Computed values

crystal	space group	functional	formation energy per atom [eV per atom]	measured
α-ditantalum carbide	No. 164	LDA	-0.65	formation enthalpy -210 kJ/mol, or -0.72 eV/atom (298.15 K)
orthorhombic cadmium monoantimonide	No. 61	r2SCAN	-0.11	formation enthalpy -14.4 kJ/mol (298 K)
rhombohedral Sc$_3$CrO$_6$	No. 148	PBE	-3.15	-
tetragonal Fe$_2$Ge$_3$	No. 116	r2SCAN+rVV10	0.07	-
triclinic K$_2$Au$_2$SnS$_4$	No. 2	r2SCAN0	-0.85	-
orthorhombic molybdenum boron carbide	No. 63	r2SCANh	-0.28	-
rock-salt ytterbium(II) sulfide	-	optB86b-vdW	-2.26	formation enthalpy -97.9 kcal/mol (298 K)
hexagonal In$_2$BP$_3$O$_{12}$	No. 176	PBE	-2.09	-
orthorhombic BaFe$_2$Se$_3$	No. 62	rVV10	-0.82	-
CaNb2O6	Pbcn	r2SCAN+D4	-3.17	formation enthalpy -2675.2 kJ/mol, or -3.0807 eV/atom (298 K)
alpha-beryllium dichloride	No. 72	r2SCAN	-1.64	formation enthalpy -490.8 kJ/mol (orthorhombic, 298 K)
ferroelectric LiTaO3	R3c	r2SCAN+rVV10, corrected for spin-orbit coupling	-2.98	formation enthalpy -2.9418 eV/atom (hexagonal, 298 K)
YFe3	R-3m	LDA	0.01	-
spinel zinc thiochromite	-	LDA	-0.73	-
MnSn2	I4/mcm	HSEsol	-0.01	formation enthalpy -27.4 kJ/mol (tetragonal, 298 K)
C15 ZrCo$_2$	No. 227	r2SCAN+D3	-0.23	formation enthalpy -107 kJ/mol (298 K, direct synthesis calorimetry)